Q: What does r2SCAN give for BNbO4 in F-43m, cubic ((001) in-plane biaxial strain of +2%)?
A: The volume is 18 Å³/atom.
In experiments on unstrained BNbO4 (I41/amd), the volume is 8.81 Å³/atom (diffraction).

Task: estimate the HSE06 result for SrPd2Al3 in P6/mmm, hexagonal.
Answer: volume 19 Å³/atom